When Ba2BiNbO6 [P4/mmm] (at 2 GPa) is calculated with GGA-PBEsol, the volume change is -1.465 %.
Experimentally, Mg2Cu (Fddd) has a volume of 18.22 Å³/atom (diffraction). When Mg2Cu [P6222] is calculated with EAM (force field) (remark: doubtful: it relaxed to a cell whose proportions differ from the given one's by over 8%), the average volume per atom is 19.6 Å³ per atom.
When Ge2Ru2Th [I4/mmm, tetragonal] (under uniaxial strain of -0.8% in the [110] direction) is calculated with r2SCAN meta-GGA, the average volume per atom is 18.2 Å³ per atom.
When a free-standing 2D crystal of Pt2S2SeSnTe3 (uniaxial strain of -1.2% parallel to the shortest primitive vector) is calculated with GGA-PBEsol (remark: doubtful), the E_vac − E_CBM is 4.19 eV.